As1 Ru2 Te1 in Pmm2, orthorhombic
functional: DFT (LDA)
atomic volume: 17.2 Å^3/atom

wurtzite-derived ZnSiN2
functional: MACE-MPA-0 (machine-learned potential)
atomic volume: 10.6 Å^3/atom

fcc Pt
functional: GFN1-xTB (tight binding)
atomic volume: 17.3 Å^3/atom
measured: volume = 15.09 Å³/atom (diffraction)

Hg1 Te2 Zn1 in R-3m, rhombohedral
functional: PET-OMat-S (machine-learned potential)
atomic volume: 26.8 Å^3/atom

Ge1 O4 Sn1 in Cmmm, orthorhombic
functional: DFT-PBE
atomic volume: 11.2 Å^3/atom

orthorhombic CoSb2, -2% biaxial strain in the (010) plane
functional: MACE-MPA-0 (machine-learned potential)
atomic volume: 20.2 Å^3/atom

NbW3S8 in Pmm2, +1.2% uniaxial strain along [001]
functional: PBE+D3(BJ)
atomic volume: 17.8 Å^3/atom

RbAlH4 in I-4m2
functional: DFT-PBE
atomic volume: 18.0 Å^3/atom